1. CsCl-type RhMn, -2% (001) biaxial strain: PBEsol N(E) within ~0.2 eV of EF 0.788 states/eV per atom, near-EF spin polarization 74.27 %, maximum site-projected spin moment 3.350 Bohr magnetons, E(ε) − E(0) 8.954 meV atom⁻¹, avg. in-plane stress (+ = tension) -5.248 GPa [experimental value: unstrained RhMn (tetragonal CuAu (L1_0) type, P4/mmm): ordered moment 2.3 μB (for Mn, 77 K, neutron diffraction)]
2. VSiC2 in P3m1: SCAN (remark: doubtful) N(E) within ~0.2 eV of EF 0.201 states/eV per atom
3. rhombohedral IrTiO3 in R3c, at p = 5 GPa: revPBE N(E) within ~0.2 eV of EF 0.614 states/eV per atom, near-EF spin polarization 66.01 %, maximum site-projected spin moment 0.521 Bohr magnetons
4. orthorhombic Sn2CuAu in Imm2, -1.5% (100) biaxial strain: PBE (remark: doubtful: the k-mesh, or the interpolation on it, may be too coarse) N(E) within ~0.2 eV of EF 0.342 states/eV per atom
5. HfTiGe2 in P21/m: LDA (remark: doubtful) N(E) within ~0.2 eV of EF 0.271 states/eV per atom
6. Pt2Cu3 in P63/mmc: PBE N(E) within ~0.2 eV of EF 1.004 states/eV per atom
7. monoclinic NbFeTe4 in P2/m: rev-vdW-DF2 N(E) within ~0.2 eV of EF 0.549 states/eV per atom, near-EF spin polarization -28.72 %, maximum site-projected spin moment 0.806 Bohr magnetons
8. TaNb2C3 in P-6m2: PBE N(E) within ~0.2 eV of EF 0.807 states/eV per atom
9. cubic MgSr in Pm-3m: PBEsol N(E) within ~0.2 eV of EF 0.877 states/eV per atom, average electron speed at the Fermi level 4.674 10⁵ m/s
10. Pb2SbTaO6 in P4/mmm, at 8 GPa: PBEsol N(E) within ~0.2 eV of EF 0.207 states/eV per atom
11. ZrMoN2 in P-6m2, -2% biaxial strain in the (10-10) plane: r2SCAN N(E) within ~0.2 eV of EF 0.438 states/eV per atom, E(ε) − E(0) 14.46 meV atom⁻¹, avg. in-plane stress (+ = tension) -10.60 GPa
12. trigonal Nb2HfCN2 in P-3m1: PBEsol N(E) within ~0.2 eV of EF 0.376 states/eV per atom
13. rhombohedral ZnTi in R-3m: PW91 N(E) within ~0.2 eV of EF 0.719 states/eV per atom, average electron speed at the Fermi level 3.673 10⁵ m/s
14. NbTa2O6 in P-3m1: r2SCAN N(E) within ~0.2 eV of EF 0.538 states/eV per atom
15. trigonal CrNbC in P3m1: r2SCAN N(E) within ~0.2 eV of EF 0.475 states/eV per atom, average electron speed at the Fermi level 3.893 10⁵ m/s
16. Cu6AlGe in Pmm2: PBEsol+D3 N(E) within ~0.2 eV of EF 0.277 states/eV per atom
17. hexagonal AuPt in P-6m2, +0.5% [0001] uniaxial strain: MS2 N(E) within ~0.2 eV of EF 0.503 states/eV per atom, average electron speed at the Fermi level 7.365 10⁵ m/s, E(ε) − E(0) 0.324 meV atom⁻¹, uniaxial stress σ (positive in tension) 1.086 GPa
18. FeB-type TiSi in Pnma, +3% (010) biaxial strain: PBE N(E) within ~0.2 eV of EF 0.371 states/eV per atom
19. trigonal VMoS2Se2 in P3m1, -1.2% (0001) biaxial strain: LDA (remark: doubtful: the average over energy may be far from the value at the Fermi level itself, and can even change the other way) N(E) within ~0.2 eV of EF 0.425 states/eV per atom, near-EF spin polarization -15.58 %
20. hexagonal Ni5Gd in P6/mmm, -1.5% [11-20] uniaxial strain: TPSS N(E) within ~0.2 eV of EF 0.947 states/eV per atom, near-EF spin polarization -25.01 %, maximum site-projected spin moment 6.684 Bohr magnetons
21. trigonal SnCdSb2 in P3m1, under uniaxial strain of +3% in the [0001] direction, other dimensions fixed: PW91 N(E) within ~0.2 eV of EF 0.292 states/eV per atom
22. tetragonal Pd3Co3FeMn in P4mm, +0.8% (001) biaxial strain: RPBE N(E) within ~0.2 eV of EF 0.932 states/eV per atom, near-EF spin polarization -65.16 %, maximum site-projected spin moment 3.752 Bohr magnetons
23. tetragonal Pd2FeMn in I-4m2: PBEsol N(E) within ~0.2 eV of EF 0.709 states/eV per atom, average electron speed at the Fermi level 2.937 10⁵ m/s, near-EF spin polarization 51.46 %, maximum site-projected spin moment 3.459 Bohr magnetons
24. rhombohedral NiPt in R-3m, lattice fixed to that of PtCu: WC N(E) within ~0.2 eV of EF 1.587 states/eV per atom, average electron speed at the Fermi level 3.124 10⁵ m/s, near-EF spin polarization -68.01 %, maximum site-projected spin moment 0.820 Bohr magnetons [experimental value: unstrained Ni0.5Pt0.5 (alloy, Fm-3m): ordered moment 0.28 μB (for Ni, magnetic diffuse neutron scattering)]